First-principles data

| crystal | symmetry | case | method | result | lab value |
|---|---|---|---|---|---|
| orthorhombic Pd2PtNi5 | Cmmm, #65 | - | DFT (r2SCAN) | length of lattice vector a 7.189 Å; cell length b 7.451 Å; c lattice constant 3.717 Å; ρ 11.70 g/cc; mean nearest-neighbour (NN) spacing 2.556 Å | - |
| rhombohedral BaSrLa2CoTe2O12 | R3, #146 | - | hybrid DFT (HSE06) | length of lattice vector a 5.687 Å; c lattice constant 27.38 Å; ρ 6.554 g/cc; mean nearest-neighbour (NN) spacing 2.059 Å | - |
| triclinic C16H10HgN4O2 | P-1, #2 | at 4 GPa | r2SCAN+D3(BJ) | length of lattice vector a 4.454 Å; cell length b 6.738 Å; c lattice constant 10.62 Å; ρ 2.817 g/cc; mean nearest-neighbour (NN) spacing 1.194 Å; d_min(Hg–first shell) 2.036 Å | C16H10HgN4O2 (P-1): a = 4.555, b = 7.537, c = 10.635 Å (single crystal, 85 K, single-crystal X-ray diffraction, on the paper's own axes) |
| tetragonal Pb4SnSTe4 | I4/mmm, #139 | under uniaxial strain of -2.4% in the [001] direction | hybrid DFT (HSE06) | length of lattice vector a 4.542 Å; c lattice constant 31.09 Å; ρ 7.718 g/cc; mean nearest-neighbour (NN) spacing 3.044 Å; d_min(Sn–first shell) 3.057 Å; longest center-to-vertex distance in the Sn coordination polyhedron 3.211 Å | - |
| Cu3Au-type PdCu3 | - | under uniaxial strain of -1% in the [111] direction | DFT (r2SCAN) | length of lattice vector a 3.673 Å; ρ 9.959 g/cc; mean nearest-neighbour (NN) spacing 2.586 Å; d_min(Pd–first shell) 2.586 Å; longest center-to-vertex distance in the Pd coordination polyhedron 2.608 Å; mean transverse strain ε_trans 0.314 % | unstrained PdCu3 (L1_2 (AuCu3 type), Pm-3m): a = 3.7 Å (composition approximate) |
| Li2PbMnCl6 | P-1 | spins parallel | DFT (PBEsol) | length of lattice vector a 6.343 Å; cell length b 6.343 Å; c lattice constant 7.627 Å; ρ 3.481 g/cc; mean nearest-neighbour (NN) spacing 2.513 Å | - |
| Li2SrNb2O7 | I4/mmm | - | DFT (r2SCAN) | length of lattice vector a 3.961 Å; c lattice constant 17.95 Å; ρ 4.711 g/cc; mean nearest-neighbour (NN) spacing 2.030 Å | a = 3.958, c = 18.011 Å (diffraction) |
| monoclinic C6H8N2O2 | P2_1/c, #14 | (010) in-plane biaxial strain of +1% | HSE06+D3 | length of lattice vector a 4.131 Å; cell length b 8.837 Å; c lattice constant 8.872 Å; ρ 1.474 g/cc; mean nearest-neighbour (NN) spacing 1.162 Å; d_min(O–first shell) 1.286 Å | C6H8N2O2 (P21/c): a = 3.997, b = 8.918, c = 8.925 Å (single crystal, 173 K, single-crystal X-ray diffraction, on the paper's own axes) |